Computed values

Q: What does AM05 give for Ba₂FeLi in R3m, no. 160 (remark: not the ground state)?
A: The net spin moment is 0.59 μ_B/atom.

Task: estimate the TPSSh result for InGeCrF₆ in P3, no. 143 (+0.75% [11-20] uniaxial strain).
Answer: net spin moment 0.33 μ_B/atom

Task: estimate the HISS result for SrRuPb₂O₆ in R-3, no. 148.
Answer: net spin moment 0.20 μ_B/atom

Q: What does r2SCAN+rVV10 give for InNiO₂ in C2/m, no. 12?
A: The net spin moment is 0.26 μ_B/atom.

Task: estimate the r²SCAN result for Y₂LuFeO in P4/mmm, no. 123 (at 15 GPa).
Answer: net spin moment 0.36 μ_B/atom

Task: estimate the GAM result for TiAlO₃ in R-3, no. 148 ((0001)-plane biaxial strain: -0.5%).
Answer: net spin moment 0.20 μ_B/atom

Task: estimate the LDA+SOC result for copper iron selenide in P-4m2, no. 115 (remark: not the ground state).
Answer: net spin moment 0.78 μ_B/atom

Experimentally, Fe3Se4 (C2/m) at ambient pressure has a saturation moment per atom of 0.1671 μB (powder, experimental value quoted from Tewari 2020).
Task: estimate the PBEsol+SOC result for triiron tetraselenide in Fd-3m, no. 227 (at 5 GPa) (remark: doubtful: the run may have ended in a false, metastable or unconverged electronic or spin state).
Answer: net spin moment 0.17 μ_B/atom

Task: estimate the r²SCAN result for Sr₂Na₂NiO₂Se₂ in I4/mmm, no. 139.
Answer: net spin moment 0.20 μ_B/atom

Q: What does LDA give for Rh₄Ni in C2/m, no. 12?
A: The net spin moment is 0.11 μ_B/atom.

Task: estimate the PBEsol result for VAuAl in P6₃/mmc, no. 194 (remark: not the ground state).
Answer: net spin moment 0.46 μ_B/atom

Q: What does HSE06+D3(BJ) give for orthorhombic CuGeO3 in Pmma (remark: not the ground state)?
A: The net spin moment is 0.20 μ_B/atom.

Task: estimate the r2SCANh result for EuOH in R-3m, no. 166 ((0001)-plane biaxial strain: -1.5%).
Answer: net spin moment 2.00 μ_B/atom

Q: What does r²SCAN give for MnRuZn₄ in P4/mmm, no. 123 (remark: doubtful: it relaxed to a cell whose proportions differ from the given one's by over 8%)?
A: The net spin moment is 0.70 μ_B/atom.

Experimentally, MnCoGe (P63/mmc) has a net moment of 0.927 μB/atom.
Q: What does r2SCAN+SOC give for hexagonal MnCoGe?
A: The net spin moment is 1.44 μ_B/atom.

Task: estimate the HSE06 result for Co₄Si in I4/m, no. 87.
Answer: net spin moment 1.38 μ_B/atom